Simulation summary

With DFT-r2SCAN, we obtain for Ti₇CrAl₂₄ (No. 123) a bulk modulus of 110 GPa.

With DFT-r2SCAN, we obtain for Mn₂ZnC (No. 194) a bulk modulus of 141 GPa.

Calculations on La₃Os₃O₁₁ (No. 201) with DFT-r2SCAN yield a bulk modulus of 177 GPa.

With DFT-PBEsol, we obtain for Mo2MnAlGe5 (C2) a bulk modulus of 175 GPa.

With DFT-r2SCAN, we obtain for Nb₆TcBi (No. 200) a bulk modulus of 187 GPa.

Calculations on Rb₂HgP (No. 166) with DFT-r2SCAN yield a bulk modulus of 17 GPa.

With DFT-r2SCAN, we obtain for TaFe7C (Cmmm) a bulk modulus of 172 GPa.

With DFT-r2SCAN, we obtain for thiospinel copper cobalt sulfide a bulk modulus of 124 GPa.

Calculations on CeThO₄ (No. 141) with DFT-r2SCAN yield a bulk modulus of 194 GPa.

With r2SCAN+U, we obtain for NiFe3O5F (C2) a bulk modulus of 192 GPa.

With DFT-r2SCAN, we obtain for PbOs₂O₆ (No. 162) a bulk modulus of 103 GPa.

Calculations on Ni₂Pd₂H (No. 123) with DFT-PBEsol yield a bulk modulus of 203 GPa.

With r2SCAN+U+rVV10, we obtain for gamma-FeO(OH) (Cmc21) a bulk modulus of 101 GPa. As measured, FeO(OH) (Pnma) has a bulk modulus of 111 GPa (compression to 24.5 GPa at room temperature).

With DFT-r2SCAN, we obtain for NaMn2NS (P4mm) a bulk modulus of 50 GPa.

Calculations on Na2NiN (P-3m1) with DFT-r2SCAN yield a bulk modulus of 62 GPa.

Calculations on Pd₂GaAs (No. 31) with DFT-r2SCAN yield a bulk modulus of 134 GPa.